Compound, Symmetry, Case, measured, Theory, Result
Ca₂LaZn, #63, -, -, r²SCAN+rVV10, atomic volume 33.0 A^3/atom
TaGa2, I41/amd, -, -, r²SCAN, atomic volume 16.0 A^3/atom
TbS₂, #129, -, -, r²SCAN+rVV10, crystallographic density Dx 6.28 g/cm³; formation energy with respect to competing phases 68 meV per atom; density of states at the Fermi energy 0.13 per eV per atom
alpha-Ga₂O₃, -, -, "Ga2O3 (β, C2/m): thermal conductivity 21 W/(m K)", HSE, "lattice contribution to the a-axis thermal conductivity at room temperature (HSE06 + BTE) 13.55 W m-1 K-1; κph,b (300 K, HSE06 BTE) 13.55 W m-1 K-1; component of the lattice thermal conductivity tensor along c at room temperature (DFT-HSE06, BTE) 16.18 W m-1 K-1; phonon mean-free-path at a normalised accumulated thermal conductivity of 0.5 at room temperature (Peierls–Boltzmann equation, HSE06) 52.7 nm; average isotopically pure lattice thermal conductivity at room temperature (BTE, HSE06) 14.54 W m-1 K-1; relative weight of the four-phonon channel in the scattering of phonons that carry heat, from HSE06-based Boltzmann transport at room temperature 5.0 %"
(120) wurtzite-stannite Cu₂ZnGeS₄ surface, -, -, -, r²SCAN, specific surface energy 0.33 J/m^2
La₃AlO₆, #36, -, -, r²SCAN+rVV10, "maximum thickness-mode coupling k_t² for longitudinal bulk acoustic waves 0.1 %; highest longitudinal piezoelectric charge constant 1.63 pC/N; e33,max 0.15 C/m²; highest e31,f of a substrate-clamped film 0.37 C/m²; maximum piezoelectric voltage constant g33 10.8 mV m/N; highest thin-film figure of merit for energy harvesting (e31,f²/ε) 1.0 GPa"
rock-salt LiCl, Fm-3m, -, volume 17.00 Å³/atom (diffraction), r²SCAN, atomic volume 16.7 A^3/atom
AgCdAlTe₃, #21, "wavelength: 355, thickness: 2000, diameter: 50, bias: 3, gap: HSE06, bands: semilocal", -, AMSET (on r²SCAN's bands), electron mobility in the photodiode 496.4 cm²/Vs; photodiode hole mobility μh 56.8 cm²/Vs
β-CdIn₂Se₄, #82, -, -, "PBEsol, with HSE06's band energies", "relative contribution of acoustic modes to the resistivity of holes, to the nearest 5% 5 %; momentum relaxation time τm for holes 23 fs; c-axis hole mobility (tetragonal, trigonal or hexagonal crystal) 39 cm²/Vs; hole mobility along the highest-mobility axis (full matrix elements) 59 cm²/Vs; absolute value of the Seebeck coefficient S at p = 10¹⁸ cm⁻³ (p-type, same model) 430 μV/K; density of states effective mass m*d of holes from HSE06 bands 0.61 m_e"
InSiTe3, R-3, "temperature: 600, bands: hse06, carriers: electrons, doping: 19", -, phonons at Γ and the response to a field (r²SCAN+rVV10), ε_static as supplied to AMSET 16.9; ħω_po 17 meV
Ru₈Os, #139, -, -, r²SCAN, total magnetic moment per atom 0.00 μ_B/atom
(101̄0) Zr₅Pb₃ surface, #193, -, -, r²SCAN, specific surface energy 1.37 J/m^2